monoclinic CsNaLi2Sn2S4 [Cm]; DFT (PBEsol); theoretical density: 3.349 g/cm3; ⟨dNN⟩: 2.588 Å; a-axis length: 19.33 Å; b-axis lattice constant: 3.923 Å; lattice constant c: 7.419 Å; angle between the a and c axes of the conventional cell: 109.3 °
cubic GeS [Fm-3m]; r²SCAN+rVV10; theoretical density: 4.488 g/cm3; ⟨dNN⟩: 2.685 Å; a-axis length: 5.371 Å; average distance from the Ge site to its 6 nearest neighbors: 2.685 Å [expt.: GeS (amorphous): density = 3.31 g/cm³]
trigonal SrGeSO6 [P312]; DFT (r2SCAN); theoretical density: 4.529 g/cm3; ⟨dNN⟩: 1.795 Å; a-axis length: 4.753 Å; lattice constant c: 5.402 Å; average distance from the S site to its 6 nearest neighbors: 1.682 Å
rhombohedral CsErS2 [R-3m]; DFT (PBEsol); theoretical density: 5.459 g/cm3; ⟨dNN⟩: 2.901 Å; a-axis length: 4.038 Å; lattice constant c: 23.55 Å; average distance from the Cs site to its 6 nearest neighbors: 3.426 Å [expt.: a = 4.039, c = 24.017 Å]
CaSO4 [Pmn21]; DFT (r2SCAN); theoretical density: 2.948 g/cm3; ⟨dNN⟩: 1.612 Å; a-axis length: 6.902 Å; b-axis lattice constant: 4.739 Å; lattice constant c: 4.689 Å; average distance from the Ca site to its 6 nearest neighbors: 2.455 Å [expt.: CaSO4 (anhydrite, Cmcm): density = 3 g/cm³ (from specific gravity)]
In4GaN3As2 [R3m]; DFT (r2SCAN); theoretical density: 6.225 g/cm3; ⟨dNN⟩: 2.240 Å; a-axis length: 3.726 Å; lattice constant c: 47.99 Å; average distance from the N site to its 4 nearest neighbors: 2.213 Å
monoclinic ordered Si0.5Ge0.5O2 [C2/c]; DFT (r2SCAN); theoretical density: 3.680 g/cm3; ⟨dNN⟩: 1.640 Å; a-axis length: 7.312 Å; b-axis lattice constant: 12.87 Å; lattice constant c: 7.260 Å; angle between the a and c axes of the conventional cell: 119.5 °
monoclinic Y3LuGa4 [Cm]; DFT (r2SCAN); theoretical density: 6.383 g/cm3; ⟨dNN⟩: 2.808 Å; a-axis length: 8.625 Å; b-axis lattice constant: 8.084 Å; lattice constant c: 5.792 Å; angle between the a and c axes of the conventional cell: 111.8 °
orthorhombic NbGa [Cmmm]; DFT (r2SCAN); theoretical density: 8.191 g/cm3; ⟨dNN⟩: 2.766 Å; a-axis length: 3.640 Å; b-axis lattice constant: 4.349 Å; lattice constant c: 4.166 Å; average distance from the Ga site to its 12 nearest neighbors: 2.871 Å
orthorhombic GeIBr [Pmn21]; r²SCAN+rVV10; theoretical density: 4.554 g/cm3; ⟨dNN⟩: 2.632 Å; a-axis length: 4.138 Å; b-axis lattice constant: 7.177 Å; lattice constant c: 6.861 Å; I-site bond distance averaged over the first neighbor shell: 2.859 Å
monoclinic CaAg2SiSTe3 [Cm]; hybrid DFT (HSE06); theoretical density: 4.838 g/cm3; ⟨dNN⟩: 2.459 Å; a-axis length: 9.440 Å; b-axis lattice constant: 9.204 Å; lattice constant c: 7.137 Å; angle between the a and c axes of the conventional cell: 129.3 °
Hf2TiSnC4 [P3m1]; DFT (r2SCAN); theoretical density: 7.840 g/cm3; ⟨dNN⟩: 2.107 Å; a-axis length: 3.576 Å; lattice constant c: 10.93 Å; average distance from the Sn site to its 4 nearest neighbors: 2.210 Å
MgGeBi2 [I-42d]; DFT (r2SCAN); theoretical density: 6.214 g/cm3; ⟨dNN⟩: 2.785 Å; a-axis length: 6.618 Å; lattice constant c: 12.57 Å; average distance from the Bi site to its 4 nearest neighbors: 2.820 Å
cubic GaO [F-43m]; DFT (r2SCAN); theoretical density: 5.220 g/cm3; ⟨dNN⟩: 2.069 Å; a-axis length: 4.778 Å; minimum distance from Ga to any other atom: 2.069 Å
CuIrGa2 [Fm-3m]; DFT (PBEsol); theoretical density: 12.05 g/cm3; ⟨dNN⟩: 2.605 Å; a-axis length: 6.016 Å; average distance from the Cu site to its 8 nearest neighbors: 2.605 Å
trigonal Be3Mg5S6Se2 [P3m1]; DFT (r2SCAN); theoretical density: 2.557 g/cm3; ⟨dNN⟩: 2.300 Å; a-axis length: 3.829 Å; lattice constant c: 25.51 Å; average distance from the Mg site to its 4 nearest neighbors: 2.427 Å
rhombohedral LiNO3 [R-3c]; hybrid DFT (HSE06); theoretical density: 2.354 g/cm3; ⟨dNN⟩: 1.425 Å; a-axis length: 4.695 Å; lattice constant c: 15.28 Å; average distance from the Li site to its 6 nearest neighbors: 2.165 Å [expt.: density = 2.38 g/cm³ (given as specific gravity), a = 4.692, c = 15.215 Å (single crystal, single-crystal X-ray diffraction)]
tetragonal Ta2RhNiCu2Al2 [P-4m2]; DFT (r2SCAN); theoretical density: 10.50 g/cm3; ⟨dNN⟩: 2.612 Å; a-axis length: 4.281 Å; lattice constant c: 6.080 Å; average distance from the Ta site to its 14 nearest neighbors: 2.800 Å
trigonal TiMo3S5Se3 [P3m1]; rVV10; theoretical density: 5.151 g/cm3; ⟨dNN⟩: 2.492 Å; a-axis length: 3.338 Å; lattice constant c: 24.48 Å; average distance from the Mo site to its 6 nearest neighbors: 2.504 Å
monoclinic CdTa2O6 [C2/m]; DFT (r2SCAN); theoretical density: 7.889 g/cm3; ⟨dNN⟩: 1.912 Å; a-axis length: 9.972 Å; b-axis lattice constant: 3.792 Å; lattice constant c: 7.053 Å; angle between the a and c axes of the conventional cell: 115.8 °
monoclinic CsH2As [C2]; DFT (r2SCAN); theoretical density: 3.631 g/cm3; ⟨dNN⟩: 2.000 Å; a-axis length: 6.265 Å; b-axis lattice constant: 6.036 Å; lattice constant c: 5.075 Å; angle between the a and c axes of the conventional cell: 90.03 °
cubic Ba4Po3S [Pm-3m]; DFT (r2SCAN); theoretical density: 5.747 g/cm3; ⟨dNN⟩: 3.521 Å; a-axis length: 7.042 Å; average distance from the Ba site to its 6 nearest neighbors: 3.521 Å
tetragonal In2CO [I-42d]; hybrid DFT (HSE06); theoretical density: 6.566 g/cm3; ⟨dNN⟩: 2.176 Å; a-axis length: 5.002 Å; lattice constant c: 10.42 Å; average distance from the In site to its 4 nearest neighbors: 2.197 Å
SrAlF6 [Fm-3m], +2.4% biaxial strain in the (001) plane; DFT (r2SCAN); theoretical density: 2.447 g/cm3; ⟨dNN⟩: 1.876 Å; d_min(F–first shell): 1.786 Å; longest F bond length in the first coordination shell: 1.813 Å; ε⊥ (normal to the (001) plane): -0.547 %
monoclinic AuCdI3 [C2/m]; rVV10; theoretical density: 6.428 g/cm3; ⟨dNN⟩: 2.844 Å; a-axis length: 18.29 Å; b-axis lattice constant: 4.467 Å; lattice constant c: 8.896 Å; angle between the a and c axes of the conventional cell: 101.2 °
Sr6GeO8 [Fm-3m]; DFT (r2SCAN); theoretical density: 4.800 g/cm3; ⟨dNN⟩: 2.268 Å; a-axis length: 10.02 Å; average distance from Sr to its 6 nearest neighbors: 2.538 Å
cubic BaTiF6 [Fm-3m]; hybrid DFT (HSE06); theoretical density: 2.791 g/cm3; ⟨dNN⟩: 1.958 Å; a-axis length: 8.929 Å; average distance from the Ba site to its 6 nearest neighbors: 2.598 Å
orthorhombic CdHg2ZnSTe3 [Amm2]; DFT (r2SCAN); theoretical density: 6.626 g/cm3; ⟨dNN⟩: 2.654 Å; a-axis length: 4.409 Å; b-axis lattice constant: 8.977 Å; lattice constant c: 12.59 Å; average distance from Cd to its 4 nearest neighbors: 2.762 Å
orthorhombic YLuCo2C2 [Fmmm]; DFT (r2SCAN); theoretical density: 7.650 g/cm3; ⟨dNN⟩: 2.023 Å; a-axis length: 7.224 Å; b-axis lattice constant: 7.224 Å; lattice constant c: 13.50 Å; average distance from Y to its 4 nearest neighbors: 2.489 Å
trigonal WTaNb2C2 [P3m1]; DFT (r2SCAN); theoretical density: 11.71 g/cm3; ⟨dNN⟩: 2.167 Å; a-axis length: 3.111 Å; lattice constant c: 9.727 Å; average distance from the W site to its 3 nearest neighbors: 2.132 Å
chalcopyrite BeGeAs2; DFT (r2SCAN); theoretical density: 4.859 g/cm3; ⟨dNN⟩: 2.301 Å; a-axis length: 5.400 Å; lattice constant c: 10.85 Å; average distance from the Be site to its 4 nearest neighbors: 2.257 Å
triclinic Cd2Mg3ZnS6 [P1]; DFT (PBEsol); theoretical density: 3.398 g/cm3; ⟨dNN⟩: 2.404 Å; a-axis length: 6.922 Å; b-axis lattice constant: 6.923 Å; lattice constant c: 6.927 Å; average distance from the S site to its 4 nearest neighbors: 2.451 Å